Simulation summary

Q: What does PBEsol give for orthorhombic Co4HfZrSi4 (Cmmm)?
A: The K0 is 204 GPa.

Q: What does PET-OMAD-S (machine-learned potential) give for B2 LuMg?
A: The K0 is 47 GPa.

Task: estimate the PET-OMAD-S (machine-learned potential) result for tetragonal TiHfC2 (P4/mmm).
Answer: K0 248 GPa

Q: What does r2SCAN give for tetragonal NbMo3 (P4/mmm)?
A: The K0 is 248 GPa.

Q: What does PET-OMAD-S (machine-learned potential) give for hexagonal Y3ZrB8 (P6/mmm)?
A: The K0 is 167 GPa.

Task: estimate the PBEsol result for HfTi2CN2 (P3m1).
Answer: K0 276 GPa

Task: estimate the PET-OMAD-S (machine-learned potential) result for CsCl-type TiRu.
Answer: K0 206 GPa

Task: estimate the PBEsol result for rhombohedral ZnSiN2 (R-3m) (+3% uniaxial strain along [1-100]).
Answer: K0 232 GPa

As measured, GaP (F-43m) has a bulk modulus of 87.4 GPa (zincblende, EXAFS).
Task: estimate the PBEsol result for cubic GaP.
Answer: K0 86 GPa

Task: estimate the PBEsol result for Ni3AgIn2 (P-6m2).
Answer: K0 122 GPa

Task: estimate the r2SCAN result for trigonal PdAgSn2 (P-3m1).
Answer: K0 85 GPa

Task: estimate the PET-OMat-S (machine-learned potential) result for tetragonal HgZn2S3 (I-4m2).
Answer: K0 61 GPa

Q: What does PBEsol give for tetragonal Zr2TaC3 (I4/mmm)?
A: The K0 is 269 GPa.

Q: What does PET-OMAD-S (machine-learned potential) give for B20 ReSi?
A: The K0 is 244 GPa.

Experiment gives Ru (hcp, P63/mmc) at ambient pressure a bulk modulus of 320.8 GPa.
Q: What does LDA give for hcp Ru (P63/mmc) (at 4.5 GPa)?
A: The K0 is 394 GPa.

Task: estimate the PBEsol result for RuTe2 (Pa-3).
Answer: K0 131 GPa

Q: What does PBEsol give for B2NP (P-4m2) (-0.5% uniaxial strain along [001])?
A: The K0 is 234 GPa.

Task: estimate the PBEsol result for Heusler LiNi2Sn.
Answer: K0 126 GPa

When ReO3 (Pm-3m) at ambient pressure is measured, the bulk modulus is 211 GPa (from measured elastic constants).
Q: What does PBEsol give for cubic ReO3 (Pm-3m) (at 10 GPa)?
A: The K0 is 304 GPa.

Experimentally, LaNbO4 (C2/c) at ambient pressure has a bulk modulus of 111 GPa.
Q: What does PBEsol give for fergusonite LaNbO4 (C2/c) (at 12 GPa)?
A: The K0 is 187 GPa.

Task: estimate the PBEsol result for trigonal CaMg2Sb2 (P-3m1).
Answer: K0 43 GPa

Task: estimate the PET-OMAD-S (machine-learned potential) result for tetragonal BaHI (P4/nmm).
Answer: K0 26 GPa

Q: What does PBEsol give for cubic Zn4S3O (P-43m)?
A: The K0 is 90 GPa.

Task: estimate the PET-OMAD-S (machine-learned potential) result for trigonal ScAlGaN3 (P3m1).
Answer: K0 225 GPa

Q: What does PET-OMAD-S (machine-learned potential) give for cubic HfCu2In (Fm-3m)?
A: The K0 is 126 GPa.

Task: estimate the GFN1-xTB (tight binding) result for rhombohedral Ga2PAs (R-3m) (on the lattice of Al2PAs).
Answer: K0 124 GPa

Task: estimate the PBEsol result for perovskite-type YRh3B (Pm-3m).
Answer: K0 203 GPa

In experiments on La2O3 (A-type hexagonal, P-3m1) at ambient pressure, the bulk modulus is 113 GPa.
Task: estimate the PBEsol result for hexagonal La2O3 (at 4 GPa).
Answer: K0 139 GPa

Q: What does PBEsol give for AgScS2 (R-3m)?
A: The K0 is 86 GPa.

In the lab, BN (P63mc) shows a bulk modulus of 400 GPa (wurtzite, 300 K).
Q: What does PBE give for w-BN?
A: The K0 is 374 GPa.

Q: What does PET-OMAD-S (machine-learned potential) give for RhCuAl2 (P4/mmm)?
A: The K0 is 153 GPa.

Task: estimate the PET-OMAD-S (machine-learned potential) result for A15 Zr3Au (Pm-3n).
Answer: K0 118 GPa